Br1 Cs1 O4 [F-43m, cubic], in the CsO4Cl lattice by r2SCAN meta-GGA (remark: doubtful: two programs disagree under PBEsol; without LO-TO splitting) -> highest optical phonon frequency at Γ 875 cm⁻¹
L12 ScIr3 [Pm-3m, cubic] by DFT (PBEsol) -> ρ(300 K) 18.6 μΩ-cm
Cd2Zn2STe3 [Pm], on the lattice of Hg2Zn2STe3 by HSE06 hybrid DFT -> calculated minimum direct band gap 0.881 eV
K-Na-Bi compound K2NaBi [P63/mmc, hexagonal], (0001) biaxial strain, ε = -3% by DFT (PBEsol) (remark: without LO-TO splitting) -> highest optical phonon frequency at Γ 165 cm⁻¹
Au-Zn compound Au2Zn [Cmc21, orthorhombic] by rVV10 -> near-Fermi-level density of states (DOS, window half-width ≈ 0.2 eV) 0.313 states/eV per atom
In2Sc2AlN5 [R3m], on the lattice of Y2Sc2AlN5 by r2SCAN meta-GGA -> minimum optical phonon frequency ω_min at the Γ point (imaginary modes negative) 80.32 cm⁻¹
Al2 Fe1 Ir2 Pd1 Ti2 [P-4m2, tetragonal], (001) biaxial strain, ε = +1% by r2SCAN meta-GGA (remark: without LO-TO splitting) -> highest optical phonon frequency at Γ 361 cm⁻¹
MgPb2I6 (magnesium lead iodide) [C2/m, monoclinic] by PET-MAD-S 1.6+D3(BJ) (machine-learned potential) -> bulk modulus B0 13 GPa
ordered Sr0.5Ca0.5AuSn [P-3m1, trigonal] by DFT (PBEsol) -> cell volume per atom 24.7 Å³ per atom
antiperovskite Ca3SnO by DFT-LDA -> minimum optical phonon frequency ω_min at the Γ point (imaginary modes negative) 122.3 cm⁻¹
ordered ZnS0.4Se0.6 [Imm2, orthorhombic] by PET-MAD-S 1.6 (machine-learned potential) -> ΔHf -0.93 eV per atom
BiTaO4 [I41/a] by r2SCAN meta-GGA -> ΔHf -2.36 eV per atom
O7 Sc2 Si2 [P21/c, monoclinic], in the Y2Si2O7 lattice by DD-r2SCANH -> calculated minimum direct band gap 7.800 eV
NaCaCdP (sodium calcium cadmium phosphide) [F-43m, cubic] by HSE06 hybrid DFT -> calculated minimum direct band gap 0.161 eV
Ga3AlP2Sb2 [P3m1] by DFT (PBEsol) (remark: without LO-TO splitting) -> highest optical phonon frequency at Γ 417 cm⁻¹
Sc3Ga [Pm-3m] by DFT (PBEsol) -> minimum optical phonon frequency ω_min at the Γ point (imaginary modes negative) 148.2 cm⁻¹, electron mean free path (EMFP) at 300 K 1.871 nm
ordered Sr0.5Ca0.5ZrO3 [Imm2, orthorhombic] by MACE-MPA-0 (machine-learned potential) -> ΔHf -3.39 eV per atom
ordered MgSe0.5Te0.5 [P3m1, trigonal], (0001) biaxial strain, ε = -1% by B1WC -> calculated band gap 2.58 eV
Ag-Cu compound AgCu5 [R32, rhombohedral] by r2SCAN meta-GGA -> ΔHf 0.09 eV per atom
Nb-Co-Ga compound NbCo4Ga [F-43m, cubic] by PBEsol+DMFT -> largest long-lived d-shell local moment in the paramagnetic state 0.252 μB, maximum short-time (τ = 0) d-shell moment 1.738 μB, m*/m_band 1.473
rock-salt TaC [Fm-3m], +0.8% biaxial strain in the (110) plane by optB86b-vdW -> near-Fermi-level density of states (DOS, window half-width ≈ 0.2 eV) 0.321 states/eV per atom, mean Fermi speed 9.323 10⁵ m/s, free-carrier plasma energy averaged over all directions 8.115 eV, directionally averaged resistivity–mean free path product 7.100 10⁻¹⁶ Ω m²; vs expt.: unstrained TaC (Fm-3m): plasma energy = 7.9 eV (fit to optical phase data)
Ca8N2Sb2TeSe [Amm2] by DFT (PBEsol) -> hole effective mass (harmonic mean over directions) 0.257 m_0, Hill-averaged shear modulus GH 33.58 GPa, Young's modulus (Voigt–Reuss–Hill average) 82.62 GPa, ν (Hill average) 0.230, polycrystalline longitudinal elastic wave velocity vl 4.996 km/s
O6 Ru1 Sr1 Te1 [P312, trigonal] by HSE06 hybrid DFT (remark: without LO-TO splitting) -> highest optical phonon frequency at Γ 694 cm⁻¹
ordered Ba0.5Sr0.5Y2O4 [F-43m, cubic] by DFT (PBEsol) -> ΔHf -3.38 eV per atom
EuGe2-type BaSi2 by HSE06 hybrid DFT -> near-Fermi-level density of states (DOS, window half-width ≈ 0.4 eV) 0.225 states/eV per atom
HP1-SiS2 [P21/c], at 8 GPa by r2SCAN50 -> calculated minimum direct band gap 5.586 eV
Ar [Pm-3n], at 6 GPa by HSE06+D3 (remark: without LO-TO splitting) -> highest optical phonon frequency at Γ 243 cm⁻¹
SiSe2 [P-3m1] by optB88-vdW -> minimum optical phonon frequency ω_min at the Γ point (imaginary modes negative) 125.2 cm⁻¹
HfTaNbC3 (hafnium tantalum niobium carbide) [P3m1, trigonal] by PET-MAD-S 1.6 (machine-learned potential) -> Hill-averaged shear modulus GH 160.4 GPa, Young's modulus (Voigt–Reuss–Hill average) 396.2 GPa, c11 458.2 GPa, c12 131.4 GPa, c13 165.3 GPa, c33 401.4 GPa
InSiS3 [P-31m], +1% biaxial strain in the (0001) plane by DFT-LDA -> calculated band gap 0.98 eV
Ti-Sn compound TiSn2 [I4/mcm, tetragonal] by HSE06 hybrid DFT -> cell volume per atom 22.5 Å³ per atom
KInS2 (potassium indium sulfide) [I-4m2, tetragonal] by PET-OMAD-S (machine-learned potential) -> cell volume per atom 25.5 Å³ per atom; vs expt.: KInS2 (C2/c): volume = 27.91 Å³/atom (diffraction)